Calculated properties

## Zr$_4$RuRh [P4/mmm], (101) surface, 12.5 Å film
DFT-r2SCAN results
surface energy: 2.04 J/m2

## MoMnIrSi [F-43m]
DFT-PBEsol results
elastic stiffness coefficient c$_{12}$: 204.9 GPa
elastic stiffness coefficient c$_{44}$: 130.2 GPa
maximum site-projected spin moment: 2.523 μB
Poisson's ratio from the Hill-averaged bulk and shear moduli: 0.313
polycrystalline longitudinal elastic wave velocity v$_l$: 5.976 km/s
polycrystalline shear wave velocity: 3.117 km/s

## GeSi3C [R-3m]
r2SCAN+SOC results
density of states within about 0.4 eV of the Fermi energy: 0.053 states/eV per atom

## Sr$_3$NiAl$_3$Ge$_2$ [P-62m], point defect Sn$_{Al}$, 11.1% Sn
DFT-HSE06 results
density of states within about 0.4 eV of the Fermi energy: 0.300 states/eV per atom

## TiTe [Pnma], (001) surface, 10.0 Å film
DFT-r2SCAN results
mean nearest-neighbour (NN) spacing: 2.743 Å
slab thickness between the outermost nuclei: 9.619 Å
smallest interatomic separation: 2.725 Å

## Ti$_2$V$_2$C$_3$ [C2/m], (010) surface, 4.5 Å film
DFT-PBEsol results
density of states within about 0.2 eV of the Fermi energy: 0.695 states/eV per atom

## MgSc$_2$Pt$_2$ [P4/mbm]
DFT-r2SCAN results
remark: doubtful
density of states within about 0.2 eV of the Fermi energy: 0.820 states/eV per atom

## Co$_2$PtSi$_2$, film, in (100) orientation,, about 13 Å thick (on the ordered crystal's own axes), with Ru for the outermost Co
DFT-PBEsol results
work function φ: 4.67 eV

## Pd$_5$Sn [R32]
rMS-RPBEl results
density of states within about 0.4 eV of the Fermi energy: 0.764 states/eV per atom

## rhombohedral Sb, point defect Ti$_{Sb}$, 1 in 32
DFT-r2SCAN results
density of states within about 0.4 eV of the Fermi energy: 0.425 states/eV per atom

## HfTaVC$_2$ [R3m], (11-20) surface, 9.3 Å film
DFT-HSE06 results
work function φ: 3.21 eV

## Ti$_3$CoZn$_2$ [P4/mmm], point defect Ni$_{Co}$, 1 in 4
DFT-PBEsol results
substitution energy: 0.05 eV

## YCuMnGe$_2$ [I-4m2], point defect Ge$_{Cu}^{0}$, 25-atom cell
HSE12s results
density of states within about 0.4 eV of the Fermi energy: 0.254 states/eV per atom
degree of spin polarisation around E$_F$: -12.33 %
M$_{tot}$ per cell: 19.17 μB
maximum site-projected spin moment: 4.155 μB

## PtGeTe [Pca2$_1$]
TPSS results
remark: doubtful: it includes the strain energy of another functional's geometry
formation energy: -0.43 eV per atom

## Ni$_5$As$_2$ [Ibam]
PBEsol+DMFT results
largest long-lived d-shell local moment in the paramagnetic state: 0.074 μB
maximum instantaneous local moment of a d shell: 0.993 μB
quasiparticle mass renormalization: 1.411

## MnNi$_{14}$As [P4/mmm], point defect Vac$_{Ni}^{0}$ (site 5 of 5), 32-atom cell
r2SCAN+rVV10 results
density of states within about 0.4 eV of the Fermi energy: 0.962 states/eV per atom
degree of spin polarisation around E$_F$: -63.24 %
M$_{tot}$ per cell: 24.46 μB
maximum site-projected spin moment: 3.718 μB

## RbLiWO4 [I-4], (100) surface, 8.6 Å film
DFT-HSE06 results
EA: 2.18 eV

## MgCrF$_6$ [P312], (11-20) surface, 12.0 Å film
DFT-r2SCAN results
surface energy: 0.98 J/m2

## Ti7Al [Fm-3m], neutral Al vacancy, 32-atom cell
DFT-r2SCAN results
density of states within about 0.4 eV of the Fermi energy: 1.466 states/eV per atom

## InTe [R-3m]
r2SCAN+D3(BJ) results
average volume per atom: 36.1 Å3/atom
expt.: InTe (Fm-3m): volume 29.22 Å³/atom (diffraction)

## Ni$_2$AgAl$_3$ [P3m1]
DFT-PBEsol results
density of states within about 0.4 eV of the Fermi energy: 0.494 states/eV per atom

## Y2ScTe2 [P4/mbm], (100) surface, 12.0 Å film
DFT-r2SCAN results
mean nearest-neighbour (NN) spacing: 3.025 Å
slab thickness between the outermost nuclei: 10.58 Å
smallest interatomic separation: 2.944 Å

## CaCu$_4$Zn$_4$ [I4/m], (101) surface, 3.8 Å film
DFT-HSE06 results
remark: doubtful: it includes the strain energy of another functional's geometry
surface energy: 0.97 J/m2

## MnAsSe$_4$, point defect Ti$_{Mn}$ in a sheet, 25% Ti
DFT-HSE06 results
remark: doubtful: this k-mesh is coarse for a metal
work function φ: 5.52 eV